DFT results

Task: estimate the HSE12s+SOC result for the (11-20) surface of BaMgAuZn [R3m] (9.4 Å film).
Answer: near-Fermi-level density of states (DOS, window half-width ≈ 0.2 eV) 0.588 states/eV per atom

Q: What does PET-OMat-S (machine-learned potential) give for Ba replacing Cs in Cs2PdF4 [P4/mmm, #123] (1 in 8)?
A: The energy of substitution is -2.3 eV.

Task: estimate the r²SCAN result for a neutral Al vacancy (site 3 of 3) in SrGa2Al6 [P4/mmm] (36-atom cell) (remark: doubtful).
Answer: near-Fermi-level density of states (DOS, window half-width ≈ 0.4 eV) 0.378 states/eV per atom

Q: What does PBEsol+D3 give for the (1 1 0) surface plane of Ge3Se4 [C2/m, #12] (14.3 Å film) (remark: doubtful: it includes the strain energy of another functional's geometry)?
A: The surface energy σ is 0.5 J/m2.

Measurements on GeP (C2/m) find a formation enthalpy of -24.37 kJ/mol, or -0.1263 eV/atom (298 K, dissociation pressure).
Task: estimate the r²SCAN result for GeP (germanium phosphide) [R3m, #160] (remark: doubtful: it includes the strain energy of another functional's geometry).
Answer: ΔH_f 0.0 eV/atom

In the lab, La2CoPtO6 (P21/c) shows an ordered moment of 2.8 μB (monoclinic double perovskite, for Co, 12 K, neutron powder diffraction).
Task: estimate the HSE result for double perovskite La2CoPtO6.
Answer: theoretical largest eigenvalue gap in the neighborhood of the Fermi level 3.195 eV, theoretical energy gap between occupied and unoccupied states 3.195 eV and maximum atom-resolved spin moment 2.644 μB

Task: estimate the HSE result for As replacing S (5-fold site) in Na2GeS3 [P21/c, #14] (1 in 12).
Answer: energy of substitution 2.5 eV

When bulk RbHgSbSe3 (P21/c) is measured, the band gap is 1.7 eV (powder, diffuse reflectance).
Task: estimate the PBEsol+D3 result for the (0 0 1) surface plane of RbHgSbSe3 [P21/c, #14] (8.4 Å film).
Answer: theoretical VBM–CBM gap 1.7 eV